AuTaF6 (space group R-3) by RPA@r2SCAN → formation energy -2.52 eV/atom
LaGa2 (space group No. 191), +1% uniaxial strain along [1-100] by SG4 → lowest optical phonon at the zone centre (negative if imaginary) 66.18 cm⁻¹
Mo5Ru (space group No. 12) by MACE-MPA-0 (machine-learned potential) → formation energy 0.26 eV/atom
AlInB8P6Sb4 (space group No. 6) by M06-SX → theoretical smallest direct gap 0.934 eV
Fe2MnB2 (space group No. 127) by DFT (PBEsol) (remark: without LO-TO splitting) → highest zone-center phonon 697 cm-1
CO2 (space group No. 136), at 0.5 GPa by DFT (LDA) (remark: doubtful) → hole mass (harmonic mean over directions) 2.579 m_e
rutile-type WO2 by RPA@r2SCAN (remark: doubtful: it includes the strain energy of another functional's geometry) → formation energy -1.90 eV/atom [observed: WO2 (P21/c): formation enthalpy = -589.6 kJ/mol, or -2.037 eV/atom (298 K, Kubaschewski thermochemical tables)]
PtGe7SeTe7 (space group No. 8) by DFT (PBEsol) → formation energy -0.10 eV/atom
Ag2RuBr6 (space group No. 148) by DFT (LDA) (remark: doubtful) → formation energy -0.68 eV/atom
La2Ag2AlInGa4 (space group No. 25) by HISS+SOC → volume 21.4 Å³/atom
CuAgPO3 (space group Pc) by DFT (PBEsol) → volume 14.7 Å³/atom
FeCo2Ni2 (space group No. 160) by DFT (LDA) (remark: doubtful: it includes the strain energy of another functional's geometry) → formation energy 0.04 eV/atom